{"formula": "triclinic Rh₁₃Al₂", "sg": "P-1, triclinic", "xc": "DFT-r2SCAN", "magnetic moment [μB per atom]": 0.00}
{"formula": "hexagonal Y₂AgGe₃", "sg": "P-6m2, hexagonal", "xc": "DFT-r2SCAN", "V/N [Å^3/atom]": 21.4}
{"formula": "monoclinic MnV₄O₁₀", "sg": "C2, monoclinic", "xc": "r2SCANh", "calculated E_g^dir [eV]": 1.40, "ρ_calc [g/cm³]": 4.62, "energy relative to competing phases [meV atom⁻¹]": 25}
{"formula": "GeSi", "sg": "P-3m1", "case": "temperature: 300", "xc": "Boltzmann equation in the hybrid HSE06", "direction-averaged lattice thermal conductivity κ_lat at 300 K from the HSE06 phonon BTE [W m⁻¹ K⁻¹]": 44.64, "κ_L along the lowest-κ_L direction (HSE06, 300 K) [W m⁻¹ K⁻¹]": 20.95, "ratio of the largest to the smallest principal lattice thermal conductivity at 300 K calculated with the HSE06 hybrid functional": 2.7, "mean relative phonon linewidth at 300 K (HSE06) [%]": 0.3, "ratio of coherences' conductivity κ_C to total lattice thermal conductivity at 300 K (Boltzmann equation, HSE06) [%]": 0.47}
{"formula": "(110)-oriented orthorhombic NaInSb₄ surface", "sg": "F222, orthorhombic", "xc": "r2SCAN+rVV10", "remark": "perhaps lowered by a distortion", "surface energy γ [J/m²]": 0.48}
{"formula": "zinc blende MgSe", "case": "temperature: 300", "xc": "DFT-HSE06", "HSE06 lattice thermal conductivity κ_lat in the c direction at 300 K from the phonon Boltzmann equation [W m⁻¹ K⁻¹]": 25.59}
{"formula": "rhombohedral Si₆Sb₃As", "sg": "R3m, rhombohedral", "xc": "HSE06+D3", "formation energy from the elements [eV/atom]": 0.12}
{"formula": "CuAu3Ga2Al2Te8", "sg": "P-4", "case": "temperature: 600, bands: hse06, carriers: holes, doping: 19", "xc": "phonons at Γ and the response to a field (r2SCAN)", "relative permittivity ε_r (static, AMSET input)": 15.2, "effective polar phonon energy [meV]": 14}
{"formula": "(112)-oriented orthorhombic BeVF₄ surface", "sg": "Cmcm, orthorhombic", "xc": "r2SCAN+rVV10", "surface energy γ [J/m²]": 0.81}
{"formula": "tetragonal MgCoAlO₄", "sg": "P4₁22, tetragonal", "case": "temperature: 300", "xc": "Boltzmann equation in the hybrid HSE06", "direction-averaged lattice thermal conductivity κ_lat at 300 K from the HSE06 phonon BTE [W m⁻¹ K⁻¹]": 44.63, "κ_L along the lowest-κ_L direction (HSE06, 300 K) [W m⁻¹ K⁻¹]": 43.6, "κ_L,max/κ_L,min at 300 K (HSE06, BTE)": 1.07, "mean ratio of phonon linewidth to phonon frequency at 300 K from the Boltzmann equation with HSE06 force constants [%]": 0.48, "ratio of coherences' conductivity κ_C to total lattice thermal conductivity at 300 K (Boltzmann equation, HSE06) [%]": 1.34}
{"formula": "triclinic Dy₄Mg₂ZrGeO₁₂", "sg": "P-1, triclinic", "case": "gap: G0W0", "xc": "G0W0@r2SCAN", "remark": "4f levels left out", "calculated smallest direct gap from G₀W₀, neglecting the electron–hole interaction [eV]": 7.12}
{"formula": "rhombohedral InGeSe", "sg": "R-3m, rhombohedral", "case": "carriers: both", "xc": "HSE06 with spin-orbit coupling where it matters, averaged at 300 K, over all directions", "avg. m_h* at the HSE06 level [m_0]": 0.22}
{"formula": "Ti4N3", "sg": "Cmmm", "xc": "isotropic Eliashberg theory in r2SCAN", "superconducting critical temperature T_c (isotropic Migdal–Eliashberg, r2SCAN) [K]": 1.5}
{"formula": "tetragonal IrAlGe", "sg": "P4mm, tetragonal", "xc": "DFT-r2SCAN", "magnetic moment [μB per atom]": 0.00}
{"formula": "O'3-NaNiO₂", "sg": "C2/m, monoclinic", "xc": "the RPA on the spins' coupling (on r2SCAN+U's orbitals)", "E_AFM − E_FM (RPA) [meV per magnetic atom]": -6}
{"formula": "rhombohedral BaNb₂O₆", "sg": "R3m, rhombohedral", "xc": "DFT-r2SCAN", "bulk elastic modulus [GPa]": 133}
{"formula": "monoclinic AlH₂SBr₃", "sg": "P2₁, monoclinic", "xc": "r2SCAN+rVV10", "magnetic moment [μB per atom]": 0.00}
{"formula": "(001)-oriented orthorhombic BaAg₂GeTe₄ surface", "sg": "I222, orthorhombic", "xc": "r2SCAN+rVV10", "surface energy γ [J/m²]": 0.40}
{"formula": "tetragonal Cs₂AlTi₂BO₈", "sg": "I-42d, tetragonal", "xc": "DFT-r2SCAN", "V/N [Å^3/atom]": 17.5}
{"formula": "HfRuP8", "sg": "P-31c", "xc": "DFT-r2SCAN", "ρ_calc [g/cm³]": 5.26, "energy relative to competing phases [meV atom⁻¹]": 80, "cohesive energy (E_coh) [eV/atom]": 4.48, "total DOS at the Fermi energy [per eV per atom]": 0.30}
{"formula": "triclinic Sr₁₆Cu₈O₂₃", "sg": "P-1, triclinic", "xc": "r2SCAN+U", "bulk elastic modulus [GPa]": 102}
{"formula": "monoclinic Sr₄Ag₂HgCd₃V₆O₂₄", "sg": "C2/c, monoclinic", "xc": "DFT-r2SCAN", "bulk elastic modulus [GPa]": 95}
{"formula": "hexagonal NbGe₂", "sg": "P6₂22, hexagonal", "xc": "linear response in r2SCAN", "electron-phonon coupling constant λ": 0.75, "experiment": "electron–phonon coupling constant 0.51 (by McMillan's formula from the critical temperature, from the heat capacity, on a single crystal)"}
{"formula": "(10-11)-oriented hexagonal BaCa₂PN surface", "sg": "P6₃/mmc, hexagonal", "xc": "DFT-r2SCAN", "remark": "may be polar", "surface energy γ [J/m²]": 0.81}